DFT results

HSE06@PBE predicts that ZnSiN2 (space group P3m1) (at 3 GPa) has a calculated bandgap of 2.16 eV.
rSCAN gives Ni3Pt2Co3 (space group P-4m2) (+0.8% equibiaxial strain in (001)) a calculated bandgap of 0.00 eV.
HSE06@PBE predicts that AlBN2 (space group P-6m2) has a calculated bandgap of 3.78 eV.
DFT-PBE gives Cd4S2SeTe (space group Cm) (uniaxial [010] strain of +1.5%) a calculated bandgap of 0.72 eV.
rev-vdW-DF2 predicts that ordered Sn0.5Ge0.5O (space group Aem2) has a calculated bandgap of 1.52 eV.
DFT-PBE gives Mo3Hf3CN5 (space group P2/m) (lattice fixed to that of Hf3Zr3CN5) a calculated bandgap of 0.00 eV.
DFT (LDA) predicts that tetragonal Ba122 (space group I4/mmm) (remark: doubtful) has a calculated bandgap of 0.00 eV. As measured, BaFe2As2 (phase not stated) has a band gap of 0 eV (a metal, no gap).
DFT (LDA) gives BiInCs2Cl6 (space group P4/mmm) (+1.5% [110]/[001] shear strain) a calculated bandgap of 0.00 eV.
HSE06+D3(BJ) predicts that ordered GaP0.25As0.75 (space group P-43m) (lattice fixed to that of In4PAs3) has a calculated bandgap of 0.15 eV. Experimentally, GaP0.25As0.75 (alloy, F-43m) has a band gap of 1.72 eV (film, photoluminescence).
RPBE+D3 gives AlB3As4 (space group P-43m) a calculated bandgap of 0.88 eV.
PBEsol+SOC gives TiWN2 (space group P-6m2) (+2% biaxial strain in the (0001) plane) a calculated bandgap of 0.00 eV.
GW (G₀W₀@PBE) predicts that Al2InAs3 (space group P3m1) (uniaxial [0001] strain of +2.4%) has a calculated bandgap of 1.09 eV.
LAK gives ruthenium dioxide (space group P4_2/mnm) a calculated bandgap of 0.00 eV. As measured, RuO2 (P42/mnm) has a band gap of 0 eV (a metal, no gap).
revPBE gives ilmenite-type LiTaO3 (space group R-3) a calculated bandgap of 4.44 eV. In experiments on LiTaO3 (R3c), the band gap is 4.7 eV.
DFT-r2SCAN gives a 2D sheet of titanium trichloride a calculated bandgap of 0.62 eV.
DFT-r2SCAN predicts that magnesium titanate (space group I4/mcm) has a calculated bandgap of 2.58 eV. As measured, MgTiO3 (R-3) has a band gap of 3.7 eV (298 K).
DFT-HSE06 predicts that MgGe2WO5 (space group P3m1) (under 0.5 GPa pressure) has a calculated bandgap of 0.00 eV.
PBE+D3(BJ) predicts that TiSe2 (space group P-3m1) (on the lattice of SnSe2) has a calculated bandgap of 0.00 eV. When unstrained TiSe2 (1T, normal (undistorted) phase, P-3m1) is measured, the band gap is 0.08 eV (single crystal, ARPES).
DFT-PBEsol predicts that Al4PAs2Sb (space group Pmm2) (uniaxial [001] strain of +1%) has a calculated bandgap of 0.78 eV.
PBE0 predicts that InGa3Se2S2 (space group P3m1) (-2.25% biaxial strain in the (0001) plane) has a calculated bandgap of 2.81 eV.
DFT-HSE06 predicts that Cd5SeTe4 (space group I4/mmm) has a calculated bandgap of 0.00 eV. Experimentally, Cd5SeTe4 (alloy, F-43m) has a band gap of 1.43 eV (photoluminescence).
DFT-PBEsol gives WTeMo2O12 (space group P4) (-2.25% equibiaxial strain in (100)) a calculated bandgap of 0.75 eV.
DFT (LDA) gives ordered Co2Si0.75Ge0.25 (space group Pm) (NM calculation) a calculated bandgap of 0.00 eV.
PBE0@PBE gives W3MoSe7Te (space group P3m1) a calculated bandgap of 1.85 eV.